We ran DFT-HSE06 on Fe3Al2Si3 (P-1) and found that its calculated minimum direct energy gap is 1.16 eV. In the lab, Fe3Al2Si3 (P-1) shows a band gap of 0.18 eV (polycrystal, Arrhenius plot of resistivity).

When Mg$_{2}$ZnO$_{3}$ (P$\bar{3}$m1, #164) (temperature: 300) is calculated with Boltzmann equation in PET-MAD, on a structure that the potential relaxed and DFT didn't, the average phonon thermal conductivity at 300 K from Boltzmann transport with an ML potential is 12.00 W m⁻¹ K⁻¹, the κ$_{L}$ along the highest-κ$_{L}$ direction (BTE, MLIP, 300 K) is 13.35 W m⁻¹ K⁻¹, the lattice thermal conductivity along the least conductive direction at 300 K (BTE, machine-learned potential) is 9.31 W m⁻¹ K⁻¹, the lattice thermal conductivity anisotropy ratio κ$_{max}$/κ$_{min}$ at 300 K (BTE, machine-learned potential) is 1.43, the mean phonon thermal conductivity κ$_{ph}$ at 300 K for isotopically pure material (Boltzmann transport, machine-learned force field) is 12.41 W m⁻¹ K⁻¹ and the MLIP-BTE average phonon linewidth normalized by frequency at 300 K is 1.97 %.